Calculated properties

compound; symmetry; observed; method; computed bandgap [eV]
ordered ZnSe0.8S0.2; I-4, no. 82; ZnSe0.8S0.2 (P63mc): band gap = 2.84 eV (nanostructure, UV-vis absorption edge); G0W0 with spin-orbit coupling; 2.80